Calculations on cubic Nb6NiCu (Pm-3) with SevenNet-l3i5 (machine-learned potential) yield an average volume per atom of 16.8 Å^3/atom.
Experiment gives NiTi (P21/m) at ambient pressure a volume of 13.68 Å³/atom (diffraction). Calculations on B2 NiTi (Pm-3m) (at 16 GPa) with MEAM (force field) yield an average volume per atom of 12.2 Å^3/atom.
Calculations on monoclinic ZrPtGe4 (P2/m) with PET-OMat-S (machine-learned potential) yield an average volume per atom of 18.9 Å^3/atom.
With r²SCAN, we obtain for orthorhombic Ti4NbW3Cu4 (Amm2) an average volume per atom of 14.8 Å^3/atom.
Calculations on MgCd5ZnTe7 (R3m) (-1% uniaxial strain along [11-20]) with PBEsol yield an average volume per atom of 33.1 Å^3/atom.
With PET-MAD-S 1.6 (machine-learned potential), we obtain for tetragonal Pd2Ge (I4/mmm) (remark: doubtful: it relaxed to a cell whose proportions differ from the given one's by over 8%) an average volume per atom of 16.2 Å^3/atom.
With r²SCAN, we obtain for Pd2Pt6Si (Immm) (-0.5% uniaxial strain along [010]) an average volume per atom of 14.9 Å^3/atom.
With r2SCAN+D3(BJ), we obtain for monoclinic HfZrTaS6 (Cm) an average volume per atom of 21.3 Å^3/atom.